DFT results

triclinic HgK [P$\bar{1}$, No. 2], biaxial ε$_{∥}$ = +3%, (001) plane by DFT (PBEsol) => cell volume per atom 37.1 A^3/atom [measured: unstrained HgK (P-1): volume 36.73 Å³/atom (diffraction)]
cubic ordered Mg$_{0.75}$Cd$_{0.25}$O [Pm$\bar{3}$m, No. 221], biaxial ε$_{∥}$ = -1%, (001) plane by HSE06@PBE => computed band gap 2.63 eV
trigonal NiRuCoSi$_{6}$ [P3m1, No. 156] by MACE-MPA-0 (machine-learned potential) => ΔH$_{f}$ -0.39 eV/atom
wurtzite indium mononitride [P6$_{3}$mc, No. 186] by MACE-MPA-0+D3(BJ) (machine-learned potential) => Voigt–Reuss–Hill shear modulus 51.34 GPa, VRH Young's modulus 134.9 GPa, C$_{11}$ 196.4 GPa, C$_{12}$ 97.36 GPa, C$_{13}$ 76.51 GPa, C$_{33}$ 191.9 GPa [measured: C12 104 GPa (298 K); InN (P63mc): C11 225 GPa (film, grazing-incidence inelastic x-ray scattering), C13 108 GPa (film, grazing-incidence inelastic x-ray scattering), C33 265 GPa (film, grazing-incidence inelastic x-ray scattering)]
trigonal YGdO$_{3}$ [P3m1, No. 156], same cell size and shape as LaYO$_{3}$ by DFT (PBE) => magnetic moment per atom 1.40 μB/atom
monoclinic MoWS$_{2}$Se$_{2}$ [Pm, No. 6] by r2SCAN+D3(BJ) => lattice parameter along the a axis 5.595 Å, unit-cell edge length b 3.234 Å, cell length c 12.79 Å, D$_{calc}$ 7.207 g/cm³, mean nearest-neighbor separation 2.443 Å, β (conventional cell) 90.85 deg
CsCl-type InPd by DFT (PBEsol) => C$_{44}$ 57.04 GPa, m.p. 1231 K, Poisson's ratio (Voigt–Reuss–Hill average) 0.388, v$_{L}$ (polycrystal) 4.120 km s⁻¹, transverse acoustic velocity v$_{T}$ in polycrystalline form 1.764 km s⁻¹, θ$_{D}$ from the mean sound velocity 230.2 K [measured: melting point 1285 °C (CsCl type)]
orthorhombic Al$_{2}$InN$_{3}$ [Cmc2$_{1}$, No. 36], biaxial ε$_{∥}$ = -1%, (001) plane by PBE0@PBE => computed minimum direct band gap 4.245 eV